{"compound": "Pb₂InSbO₆", "space_group": "No. 123", "method": "LDA", "atomic volume [Å3/atom]": 13.2}
{"compound": "ordered Si₀.₅Ge₀.₅O₂", "space_group": "No. 65", "system": "+3% uniaxial strain along [001]", "method": "PBE", "remark": "without LO-TO splitting", "highest optical phonon frequency at Γ [cm-1]": 838}
{"compound": "Sr₃ZrHfTiO₉", "space_group": "No. 38", "system": "at 10 GPa", "method": "PBEsol", "average electron effective mass [m₀]": 0.56}
{"compound": "Sr2HfRuO6", "space_group": "I4/m", "system": "-2.4% uniaxial strain along [110]", "method": "revPBE", "magnetic moment [μB per atom]": 0.20}
{"compound": "lead zirconate", "space_group": "No. 62", "system": "+3% uniaxial strain along [010]", "method": "PET-OMat-S+D3(BJ) (machine-learned potential)", "elastic strain energy [meV atom⁻¹]": 6.164, "uniaxial stress σ (positive in tension) [GPa]": 4.647}
{"compound": "CaPbHfTiO₆", "space_group": "No. 6", "system": "at 6 GPa", "method": "r2SCAN", "remark": "doubtful", "average electron effective mass [m₀]": 1.05}
{"compound": "ordered Zn₁.₅Cd₀.₅Sn₀.₅Si₀.₅O₄", "space_group": "No. 160", "method": "PBE", "remark": "doubtful: it includes the strain energy of another functional's geometry", "formation energy from the elements [eV/atom]": -1.53}
{"compound": "ordered Si₂.₅Ge₁.₅C", "space_group": "No. 119", "method": "PBE", "density of states N(E) averaged over approximately EF ± 0.2 eV [states/eV per atom]": 0.073}
{"compound": "Hg₂CrO₄", "space_group": "No. 15", "system": "on the lattice of Hg2MoO4", "method": "PBEsol", "mh* (harmonic average over directions) [m₀]": 0.541}
{"compound": "In2GaAlO6", "space_group": "P-6m2", "method": "PBEsol", "lowest zone-center optical phonon frequency (negative if imaginary) [cm-1]": 87.40, "average ε∞": 4.232, "isotropically averaged refractive index n(λ → ∞)": 2.057, "Δn (ne − no)": -0.022}
{"compound": "orthorhombic perovskite barium titanate", "method": "PBE", "calculated smallest valence-to-conduction band gap at the same k-point [eV]": 2.853, "experiment": "BaTiO3 (tetragonal, P4mm): smallest direct gap 3.13 eV (single crystal, 298 K, from k^2 extrapolation, optical absorption edge)"}
{"compound": "zirconium silicate", "space_group": "No. 216", "method": "PBE", "atomic volume [Å3/atom]": 23.8, "experiment": "ZrSiO4 (I41/amd): volume 10.97 Å³/atom (diffraction)"}
{"compound": "MgCuCl4", "system": "sheet", "method": "PBEsol", "avg. NN distance rNN [Å]": 2.356, "separation of the outermost nuclei along the surface normal [Å]": 2.982, "unit-cell parameter a [Å]": 3.615, "unit-cell parameter b [Å]": 12.02, "average of the 6 shortest interatomic distances from the Cu site [Å]": 2.417}
{"compound": "C", "space_group": "R-3m", "method": "r²SCAN+rVV10", "atomic volume [Å3/atom]": 8.9, "experiment": "C (Fd-3m): volume 5.67 Å³/atom (303 K, diffraction)"}
{"compound": "ordered Ge₀.₂₅Si₀.₇₅", "space_group": "No. 160", "system": "-1.5% biaxial strain in the (0001) plane", "method": "PBEsol", "atomic volume [Å3/atom]": 20.2}
{"compound": "Pb3GeO4", "space_group": "Cm", "method": "r²SCAN+rVV10", "calculated band gap [eV]": 1.80}
{"compound": "La₂ScAlO₆", "space_group": "No. 123", "system": "at 4 GPa", "method": "PBE", "average electron effective mass [m₀]": 0.61}
{"compound": "Pb4SSe2Te", "space_group": "Pmm2", "system": "-4.5% biaxial strain in the (001) plane", "method": "HSEsol", "calculated smallest valence-to-conduction band gap at the same k-point [eV]": 1.143}
{"compound": "PtSiCSn", "space_group": "No. 156", "system": "at 3 GPa", "method": "PBE", "unit-cell parameter a [Å]": 3.275, "lattice parameter c [Å]": 13.99, "mass density [g/cm^3]": 9.040, "avg. NN distance rNN [Å]": 2.142, "shortest Sn nearest-neighbour distance [Å]": 2.104, "largest Sn–ligand distance in the first coordination shell [Å]": 2.741}
{"compound": "alpha-cristobalite SiO2", "space_group": "P41212", "system": "at 1.5 GPa", "method": "non-SCC DFTB (tight binding)", "remark": "without LO-TO splitting", "highest optical phonon frequency at Γ [cm-1]": 1150, "experiment": "SiO2 (P41212) at ambient pressure: highest zone-centre phonon 1196 cm⁻¹ (powder, infrared spectroscopy)"}
{"compound": "cesium cobalt trichloride", "space_group": "No. 194", "system": "spins ferromagnetic", "method": "PBE", "atomic volume [Å3/atom]": 28.2, "experiment": "CsCoCl3 (P63/mmc): volume 27.09 Å³/atom (diffraction)"}
{"compound": "Si3C2Ge", "space_group": "Imm2", "method": "PBEsol", "density of states N(E) averaged over approximately EF ± 0.2 eV [states/eV per atom]": 0.131}
{"compound": "Si₂GeN₄", "space_group": "No. 11", "method": "HSE06@PBE", "calculated band gap [eV]": 4.97}
{"compound": "4H-SrMnO3", "space_group": "P63/mmc", "system": "-3% biaxial strain in the (0001) plane", "method": "PBE", "remark": "not the ground state", "unit-cell parameter a [Å]": 5.340, "lattice parameter c [Å]": 9.330, "mass density [g/cm^3]": 5.494, "avg. NN distance rNN [Å]": 2.047, "shortest O nearest-neighbour distance [Å]": 1.879, "largest O–ligand distance in the first coordination shell [Å]": 1.911, "experiment": "unstrained SrMnO3 (α, hexagonal four-layer, P63/mmc): a = 5.454, c = 9.092 Å (single crystal, X-ray diffraction)"}